Nb4WC2N3 (space group P-6m2), neutral W vacancy, 40-atom cell, from the pure elements by DFT (PBEsol) => E_f 3.31 eV
W4V5Ta (space group No. 123) by PET-MAD-S 1.6 (machine-learned potential) => modulus of rigidity (Hill average) 70.24 GPa, Hill-averaged Young's modulus 188.2 GPa, C11 312.3 GPa, C12 139.0 GPa, C13 139.4 GPa, C33 302.2 GPa
Zn4CdS3Se2 (space group Immm) by DFT (PBEsol) (remark: doubtful: the cell and its end members may not have kept one structure) => ΔE_mix vs. Immm Cd5S3Se2 and Immm Zn5S3Se2 15.86 meV/atom
WPd2Ag (space group P4/mmm), neutral Ag vacancy, 32-atom cell, from the pure elements by r2SCAN+SOC (remark: doubtful: it includes the strain energy of another functional's geometry) => E_f 1.20 eV
NiCo3 (space group No. 166), (11-20) face, film 7.3 angstroms in thickness by HSE06 hybrid DFT (remark: doubtful: it includes the strain energy of another functional's geometry) => surface formation energy 1.88 J/m^2
NiSi2, (311) film, about 15 Å thick, with Sn for the outermost Si by HISS => work function 4.52 eV
TaNi3 (space group P63/mmc), V substituting for Ta, 1 in 6 by r2SCAN+SOC => substitutional energy 0.59 eV
PtCaBa (space group No. 129), (100) face, film 7.1 angstroms in thickness by optPBE-vdW => electronic density of states near the Fermi level (within about 0.2 eV) 0.361 states/eV per atom
AgAu4 (space group No. 139), neutral Au vacancy (next to 12 Au), supercell of 25 atoms, under silver-rich conditions by OFR2 (remark: doubtful: it includes the strain energy of another functional's geometry) => E_f 0.61 eV
AlGa2CrO6 (space group No. 146) by PBEsol+U => max. atomic spin moment m_s 2.898 Bohr magnetons
ordered MoS0.5SeTe0.5 (space group No. 8) by rVV10 => bulk elastic modulus 46 GPa
GaZr3O (space group No. 63), neutral antisite Ga on the Zr sublattice (15-fold site), 30-site supercell, all Δμ = 0 relative to the elemental phases by DFT-LDA (remark: doubtful: it includes the strain energy of another functional's geometry) => E_f 1.35 eV
stibnite Sb2S3 by rev-vdW-DF2 => cell volume per atom 24.2 Å³ per atom [expt.: volume = 24.25 Å³/atom (diffraction)]
VHfO4 (space group No. 12), (100) face, film 12.1 angstroms in thickness by vdW-DF-cx (remark: doubtful: it includes the strain energy of another functional's geometry) => surface formation energy 1.14 J/m^2
PtY2Si (space group No. 11), (001) face, film 7.3 angstroms in thickness by r2SCAN meta-GGA => surface formation energy 1.32 J/m^2
SnNiPdTi (space group No. 216), (110) face, film 6.6 angstroms in thickness by r2SCAN+rVV10 => electronic density of states near the Fermi level (within about 0.2 eV) 0.886 states/eV per atom